Calculated properties

Formula; Space group; System; Theory; Remark; Result; measured
wurtzite-stannite copper cadmium germanium sulfide; -; -; r2SCAN+rVV10, without spin-orbit coupling, over all directions; -; electron effective mass 0.17 m_e; -
cubic YAl2 (yttrium dialuminide); Fd-3m; (331) face; r2SCAN; -; surface energy 1.42 J m-2; -
tetragonal SrPd2Ga2; P4/nmm; (111) face; r2SCAN; -; work function Φ 3.57 eV; -
K2TeO3; P-3; -; HSE06; -; theoretical band gap E_g 4.76 eV; -
orthorhombic CaPdZn; Pnma; (101) face; r2SCAN; -; surface energy 0.82 J m-2; -
cubic Cs2AgScCl6; Fm-3m; -; r2SCAN+rVV10; -; "modulus of rigidity 14 GPa; Young's modulus (Y) 36 GPa"; -
CeCoSi; P4/nmm; -; r2SCAN; -; average volume per atom 18.6 A^3/atom; -
tetragonal BaLa2PtO5; P4/mbm; -; r2SCAN; -; E_f -2.90 eV atom⁻¹; -
triclinic Ti11O18; P1; (10-2) face; r2SCAN; -; CO adsorption energy (r2SCAN) -1.025 eV; -
tetragonal MnCoAl2; P4/mmm; -; r2SCAN; -; bulk modulus K 119 GPa; -
monoclinic TiOF (titanium(III) oxyfluoride); P21/c; (100) face; PBEsol; -; work function Φ 3.87 eV; -
Ca4CoO6; R-3c; j: 0.2, double counting: following, kelvin: 600; r2SCAN+DMFT at 600 K with J = 0.2 eV, paramagnetic; -; largest long-lived local moment along one axis in paramagnetic DMFT 0.85 Bohr magnetons; -
Sr16ScRh7Ta8O48; I4/m; -; r2SCANh; -; "theoretical E_gap with SO coupling 2.59 eV; D_calc 7.28 g/cm3; E_compound − E_competing phases 1 meV/atom"; -
Ba16Al31BO64; P1; -; r2SCAN; -; average volume per atom 14.7 A^3/atom; -
tetragonal Ti4N5; I4/m; -; r2SCAN; −0.97 eV on another face; H adsorption energy (r2SCAN) -0.68 eV; -
tetragonal Pr2CdSi2; P4/mbm; (100) face; r2SCAN; -; surface energy 1.21 J m-2; -
orthorhombic Gd2Pt; Pnma; (001) face; r2SCAN; -; surface energy 0.94 J m-2; -
chalcopyrite lithium indium ditelluride; -; -; HSE06; -; theoretical band gap E_g 2.26 eV; band gap 1.46 eV (chalcopyrite)
hexagonal Pd7B3; P63mc; Cl_{i} center; r2SCAN; -; net spin moment change of the simulation cell after inserting one chlorine atom 0.00 Bohr magnetons; -
monoclinic LaMg6Ge2; C2/m; -; r2SCAN; -; E_f -0.27 eV atom⁻¹; -
Mn7GeN2; P4/mmm; -; r2SCAN; -; bulk modulus K 108 GPa; -
trigonal Ga4V2O9; P-3c1; (01-12) face; r2SCAN+U; -; surface energy 1.40 J m-2; -
hexagonal BiAlO2; P63/mmc; -; r2SCAN; -; E_f -2.01 eV atom⁻¹; -
orthorhombic Sc5Sn2Bi2; Cmce; -; r2SCAN+rVV10; -; "D_calc 6.64 g/cm3; E_compound − E_competing phases -2 meV/atom; cohesive energy E_c 4.50 eV atom⁻¹; density of states at the Fermi energy 0.59 per eV per atom"; -
monoclinic SrSiN2; P21/c; -; r2SCAN+rVV10; -; average volume per atom 13.6 A^3/atom; volume 13.71 Å³/atom (150 K, diffraction)
orthorhombic Mg3Al2Ge3; Pnma; (011) face; r2SCAN; -; surface energy 0.73 J m-2; -
monoclinic AgBiTe; C2/m; compare: mixture; LDA against the same mixture relaxed again; -; LDA energy relative to the mixture of competing phases 113 meV/atom; -
trigonal Ba3Ga3TaSi2O14 (barium tantalum gallium silicate); P321; -; r2SCAN; -; net spin moment 0.00 μ_B/atom; -
Li2V2Si5O13; P-1; -; r2SCAN; -; E_f -2.76 eV atom⁻¹; -
perovskite gadolinium nickelate; Pnma; neutral Va_{O} center; r2SCAN; -; change in total supercell magnetisation on introducing a vacancy 2 Bohr magnetons; -
triclinic Mg3V4(PO4)6; P-1; neutral Va_{V} center, V-rich; r2SCAN+U; -; defect formation enthalpy ΔH_f 7.39 eV; -
wurtzite InSb; P63mc; interstitial Al; a hydrogen-like model (on r2SCAN+rVV10's band mass); a hydrogen-like estimate; "donor transition level below the conduction band minimum 0.00 eV; deepest defect level measured from the nearest band edge 0.00 eV"; -